First-principles data

1. In2Pd (Fm-3m, #225): r2SCAN average volume per atom 21.8 A^3/atom
2. MnN (F-43m, #216): r2SCAN average volume per atom 11.0 A^3/atom
3. Sn4Ni4Ca3 (I-43m, #217): r2SCAN average volume per atom 20.9 A^3/atom
4. SmAsO4 (I41/a): r2SCAN average volume per atom 12.3 A^3/atom
5. Al18Co8FeMn9 (C2/m, #12): PBEsol average volume per atom 11.9 A^3/atom
6. LiSiF5 (P-1): r²SCAN+rVV10 average volume per atom 10.3 A^3/atom
7. V2CaO4 (Fddd, #70): r²SCAN+U average volume per atom 12.0 A^3/atom; vs lab value: V2CaO4 (Pnma): volume = 10.54 Å³/atom (diffraction)
8. In8Zr16CN8 (P3m1, #156), no spin: r2SCAN average volume per atom 17.4 A^3/atom
9. Nb2MoB2 (P4/mbm): PBEsol average volume per atom 12.0 A^3/atom
10. Ni4Pb3Si (P21/m): r2SCAN average volume per atom 17.2 A^3/atom
11. Ni2V4O9 (P-1): r²SCAN+U average volume per atom 9.9 A^3/atom
12. cubic Laves phase Be2Ta: r2SCAN average volume per atom 11.5 A^3/atom
13. Pt7Mn3 (C2/m, #12): r2SCAN average volume per atom 14.9 A^3/atom
14. Na3OCl (Pm-3m): r²SCAN+rVV10 average volume per atom 17.6 A^3/atom; vs lab value: volume = 18.18 Å³/atom (diffraction)
15. Hg2CdTe2Se (Cmc21): HSE06+D3 average volume per atom 31.5 A^3/atom
16. Ti5HfMg4O16 (Cm, #8): r²SCANh average volume per atom 11.1 A^3/atom